Computed values

According to LDA+U, Pd$_{2}$GeO$_{6}$ (C2/m) has a calculated lowest direct band-gap energy E$_{dir}$ of 1.492 eV. At the LDA level, Pb5Se4Te (R-3m) (at 4 GPa) shows a calculated lowest direct band-gap energy E$_{dir}$ of 0.267 eV. At the r²SCAN level, Ca$_{3}$Tl$_{3}$SeS$_{2}$Cl$_{3}$ (Cm) (uniaxial [100] strain of -2%) shows a calculated lowest direct band-gap energy E$_{dir}$ of 3.117 eV. According to mBEEF, K$_{4}$H$_{2}$ClBr (P2/m) (external pressure of 6 GPa) has a calculated lowest direct band-gap energy E$_{dir}$ of 5.148 eV. Measurements on WSe2 (P63/mmc) find a smallest direct gap of 1.69 eV (as the energy of the A exciton, extrapolated to 0 K, by reflectance contrast spectroscopy, on a flake 20 nm thick). According to evGW@r2SCAN, 2H-WSe2 (P63/mmc) (+4.5% biaxial strain in the (0001) plane) has a calculated lowest direct band-gap energy E$_{dir}$ of 1.540 eV. At the MN15 level, Ca2BiBr (R-3m) shows a calculated lowest direct band-gap energy E$_{dir}$ of 1.793 eV. At the HSE06 level, SrCaGe$_{2}$Se$_{4}$ (P2/m) ((001) biaxial strain, ε = +2.4%) shows a calculated lowest direct band-gap energy E$_{dir}$ of 1.885 eV. At the revPBE0 level, In$_{3}$AlN$_{4}$ (Pm) shows a calculated lowest direct band-gap energy E$_{dir}$ of 2.119 eV.